Task: estimate the GGA-PBEsol result for Cd5Mg3O8 [P3m1].
Answer: ρ 5.417 g/cc, average nearest-neighbor distance 2.067 Å, length of lattice vector a 3.449 Å, lattice constant c 22.71 Å and Cd-site bond length averaged over the 4 nearest neighbours 2.176 Å

Task: estimate the rVV10 result for Mo2W2SeTe7 [Pm].
Answer: V/N 26.3 Å³/atom

As measured, unstrained TiO2 (phase not stated) has a static permittivity of 85 (at 1 MHz).
Q: What does GGA-PBEsol give for TiO2 [P3221] (on the lattice of SnO2)?
A: The static dielectric constant κ is 8.6.

Task: estimate the PET-OMat-S (machine-learned potential) result for Ru2NbZrSi2 [Pm].
Answer: V/N 15.5 Å³/atom

Experimentally, unstrained KCl (Fm-3m) has a band gap of 8.7 eV (single crystal, direct).
Task: estimate the GW (G0W0@PBE) result for B2 muriate of potash (on the lattice of TlCl).
Answer: calculated lowest direct band-gap energy E_dir 7.848 eV

In the lab, PtNi (P4/mmm) shows a formation enthalpy of -19 kJ/mol, or -0.096 eV/atom (298 K, calorimetry).
Q: What does vdW-DF-cx give for PtNi [Pm-3m] (remark: doubtful: it includes the strain energy of another functional's geometry)?
A: The formation energy from the elements is -0.01 eV per atom.

Q: What does PET-OMAD-S (machine-learned potential) give for Si7C [P-43m] (+3% uniaxial strain along [001], other dimensions held)?
A: The strain energy Es is 8.003 meV atom⁻¹ and the longitudinal stress in uniaxial tension (+) or compression (−) is 4.929 GPa.

Experiment gives ZnTe (cubic, F-43m) a density of 5.636 g/cm³ (single crystal, 298 K).
Task: estimate the GGA-PBE result for ZnTe [P6422].
Answer: ρ 6.017 g/cc, average nearest-neighbor distance 2.715 Å, length of lattice vector a 4.346 Å, lattice constant c 9.768 Å and minimum nearest-neighbour distance for Zn 2.715 Å